Calculated properties

A (010) film of Fe<sub>2</sub>Co (about 8 Å thick ({110} on the underlying cubic axes), with Al for the outermost Fe) was studied in DFT (r2SCAN), where its work function Φ equals 4.44 eV.
ordered Zr<sub>0.75</sub>Ti<sub>0.25</sub>O<sub>2</sub> in No. 121 was studied in rigid-ion Morse (force field), where its atomic volume equals 11.2 A^3/atom.
Within DFT (r2SCAN), a sheet of ordered Hf<sub>0.75</sub>Zr<sub>0.25</sub>Se<sub>2</sub> is found to have a hole effective mass m<sub>h</sub>* harmonically averaged over directions of 0.198 m_0.
Within DFT-PBEsol, TaGe<sub>2</sub>Sb (11-20) in No. 160 (3.7 Å film) is found to have a γ<sub>surf</sub> of 0.90 J/m2.
Neutral V<sub>Ta</sub> (site 1 of 3) in Ta<sub>3</sub>Al<sub>5</sub> in No. 123 (32-atom cell) was studied in DFT-PBEsol, where its mean density of states in a window of roughly ±0.4 eV centred on E<sub>F</sub> equals 0.518 states/eV per atom.
bcc In was studied in DFT-PBE, where its a-axis length equals 3.810 Å.
Neutral V<sub>Al</sub> in CsAlO<sub>2</sub> in No. 227 (32-atom cell) was studied in DFT-PBE, where its average nearest-neighbor outward relaxation at the defect site equals 0.248 Å and its largest host-atom relaxation distance equals 0.815 Å.
Within vdW-DF-cx, rock-salt NaCl in Fm-3m is found to have an atomic volume of 22.9 A^3/atom. As measured, it has a volume of 22.42 Å³/atom (295 K, diffraction).
Within DFT (LDA), Ni (111) (4.1 Å film) is found to have a work function Φ of 5.31 eV. In the lab, it shows a work function of 5.22 eV (fcc, single crystal, (111) face, thermionic emission).
Within DFT (r2SCAN), SrAl4 in I4/mmm is found to have an a-axis length of 4.442 Å and a unit-cell edge length c of 11.23 Å. When it is measured, a = 4.461, c = 11.209 Å.
Within HSE06@PBE, a sheet of Hf<sub>2</sub>ZrS<sub>3</sub>Se<sub>3</sub> in No. 8 (3 layers) is found to have an electron affinity χ of 4.76 eV.
Within HSE06@PBE, ordered CdS<sub>0.5</sub>Se<sub>0.5</sub> (11-20) in No. 156 (4.3 Å film) is found to have an electron affinity χ of 3.61 eV.
TaTiRu<sub>3</sub>Co<sub>3</sub> in No. 99 was studied in WC, where its calculated E<sub>g</sub> equals 0.00 eV.
BaAl<sub>2</sub>TiO<sub>6</sub> in No. 148 was studied in DFT-PBEsol (remark: doubtful), where its hole effective mass m<sub>h</sub>* harmonically averaged over directions equals 1.686 m_0.
Within SevenNet-l3i5+D3(BJ) (machine-learned potential), InGa<sub>2</sub>N<sub>3</sub> in No. 36 is found to have a ΔH<sub>f</sub> of -0.40 eV atom⁻¹.
Within DFT-PBEsol, Sn substituting for Hf in rock-salt HfN in Fm-3m (6.25% Sn) is found to have a mean density of states in a window of roughly ±0.4 eV centred on E<sub>F</sub> of 0.299 states/eV per atom.
NaTaN<sub>2</sub> (11-20) in No. 166 (4.7 Å film) was studied in SevenNet-0 (machine-learned potential), where its γ<sub>surf</sub> equals 1.80 J/m2.
Within TPSS, Ba2TiSnO6 in P4/mmm (remark: doubtful: it includes the strain energy of another functional's geometry) is found to have a ΔH<sub>f</sub> of -2.73 eV atom⁻¹.
ordered Al<sub>0.75</sub>In<sub>0.25</sub>N in No. 12 was studied in PET-OMat-S (machine-learned potential), where its atomic volume equals 9.6 A^3/atom.
Ga3Al3As2PSb3 in P31m was studied in DFT-PBE, where its atomic volume equals 26.1 A^3/atom.
InGaS<sub>3</sub> (11-20) in No. 161 (9.5 Å film) was studied in DFT-PBEsol, where its average nearest-neighbour interatomic distance equals 2.341 Å, its extent of the slab's atomic coordinates along the surface normal equals 9.422 Å and its shortest nearest-neighbor distance equals 2.238 Å.
Within r2SCAN+D3(BJ)-ATM, thenardite (Na<sub>2</sub>SO<sub>4</sub>) in No. 70 is found to have an average high-frequency dielectric constant of 2.190 and a zero-frequency electronic refractive index (directional average) of 1.480. Experimentally, it has a refractive index of 1.464 (298 K).
Within PET-OMAD-S (machine-learned potential), neutral V<sub>Nb</sub> (site 1 of 3) in ordered Ta<sub>0.25</sub>Nb<sub>0.75</sub>N in No. 25 (32-atom cell, from the pure elements) is found to have a defect formation enthalpy ΔH<sub>f</sub> of 1.47 eV.
A (110)-oriented surface of diamond (C) (5.0 Å film, hydrogen-capped) was studied in DFT-PBE, where its E<sub>vac</sub> − E<sub>VBM</sub> equals 3.50 eV.
Neutral Te<sub>i</sub> in BiSb<sub>3</sub>Se<sub>2</sub>Te<sub>4</sub> in No. 8 (30-atom cell, from the pure elements) was studied in LAK (remark: doubtful: it includes the strain energy of another functional's geometry), where its defect formation enthalpy ΔH<sub>f</sub> equals 3.53 eV.
Mg<sub>Ag</sub> (next to 3 Br and 3 Cl) in Ag<sub>3</sub>ClBr<sub>2</sub> in No. 164 (1 in 12) was studied in revPBE+D3(BJ), where its calculated maximum bandgap in the neighbourhood of the Fermi energy equals 0.796 eV and its calculated E<sub>gap</sub> (HOMO-LUMO) equals 0.000 eV.
Within r2SCAN+rVV10, the (010) surface of Hf2TiC3 in Cmmm (6.8 Å film) (remark: doubtful: it includes the strain energy of another functional's geometry) is found to have a γ<sub>surf</sub> of 2.16 J/m2.
ordered RuGe<sub>0.5</sub>Si<sub>0.5</sub> in No. 4 was studied in SevenNet-l3i5 (machine-learned potential), where its atomic volume equals 14.1 A^3/atom.
Within PET-OMat-S (machine-learned potential), the (100) surface of Cd2ZnTe3 in I-4m2 (6.7 Å film) is found to have a γ<sub>surf</sub> of 0.22 J/m2.
Within rev-vdW-DF2, a sheet of CdI2-type FeBr<sub>2</sub> (4 layers) is found to have a mean density of states in a window of roughly ±0.2 eV centred on E<sub>F</sub> of 0.941 states/eV per atom, a near-E<sub>F</sub> spin polarization of -100 % and a maximum site-projected spin moment of 3.452 μ_B.
Within DFT-PBE, Sc<sub>5</sub>InN<sub>6</sub> (100) in No. 12 (14.3 Å film) (remark: doubtful: it includes the strain energy of another functional's geometry) is found to have a γ<sub>surf</sub> of 2.78 J/m2.
cubic InN was studied in DFT-PBE (remark: doubtful), where its VRH shear modulus G equals 48.19 GPa, its Young's modulus E in the Hill approximation equals 127.6 GPa, its elastic tensor component C<sub>11</sub> equals 154.6 GPa, its elastic tensor component C<sub>12</sub> equals 103.6 GPa, its elastic tensor component C<sub>44</sub> equals 73.65 GPa and its Poisson's ratio (Hill) equals 0.324.